Calculated properties

PET-OMat-S (machine-learned potential) gives the (110) face of tetragonal ordered Sn₀.₅Ge₀.₅Sb (I4̄2d) (t_film = 8.6 Å) a surface energy σ of 0.25 J/m².

PET-OMAD-S (machine-learned potential) predicts that a neutral gallium-on-aluminum antisite (Ga_{Al}) in orthorhombic ordered Ga₁.₅Al₀.₅NAs (Cmm2) (32-atom supercell, referenced to the pure elements) has a formation energy of 0.92 eV.

PET-OMAD-S (machine-learned potential) gives the neutral carbon interstitial (Cᵢ) in trigonal WRuN₂ (P3m1) (32-atom supercell, referenced to the pure elements) a formation energy of 5.50 eV.

vdW-DF2 predicts that the (10-11) surface of ilmenite-type LiNbO3 (R-3) (13.0 Å film) has a calculated VBM–CBM gap of 3.58 eV. In experiments on bulk LiNbO3 (ferroelectric, R3c), the optical gap is 3.78 eV (direct, optical absorption).

DFT-LDA predicts that a substitutional gallium impurity at the silicon site (Ga_{Si}) (site 1 of 2) in hexagonal SiC (P6̄m2) (on 1 of 18 sublattice sites) has a calculated largest energy gap near the Fermi level of 1.388 eV and a calculated HOMO-LUMO gap of 0.000 eV. Experimentally, undoped SiC (6-layer polytype, P63mc) has a band gap of 3.02 eV (an indirect gap, less the exciton's binding energy, at 4.2 K, by photoluminescence).

PET-MAD-S 1.6 (machine-learned potential) gives a neutral gallium-on-antimony antisite (Ga_{Sb}) in GaSb (supercell of 32 atoms, under antimony-rich conditions) a formation energy of 1.59 eV.

GGA-PBE gives phi-AgIn₂ (I4/mcm) (remark: doubtful: the cell may not be fully relaxed) a unit-cell parameter a of 6.947 angstrom and a cell parameter along the c axis of 5.816 angstrom. Experimentally, AgIn2 (I4/mcm) has a = 6.881, c = 5.62 Å (X-ray diffraction).

HSE06 hybrid DFT gives a 2D sheet of monoclinic AlNbN₂Br₂ (Pm) (2 layers thick) a calculated VBM–CBM gap of 1.97 eV.